| Crystal | Space group | Case | Theory | Result | observed |
|---|---|---|---|---|---|
| 2-MnP4 | - | (010) biaxial strain, ε = -2% | DFT (PBEsol) | volume per atom 13.7 A^3/atom | unstrained MnP4 (P-1): volume = 14.61 Å³/atom (diffraction) |
| pyrite-type O2Zn | - | -4.5% biaxial strain parallel to (001), zero out-of-plane strain | DD-r2SCANH | computed smallest valence-to-conduction band gap at the same k-point 6.106 eV | - |
| orthorhombic gold aluminum sulfide (AuAlS2) | #72 | - | rev-vdW-DF2 | ΔEf -0.80 eV/atom | - |
| tetragonal AgAuGeSe4Zn | #82 | - | DFT-LDA | ω_max(Γ) of the simulation cell 253.7 1/cm | - |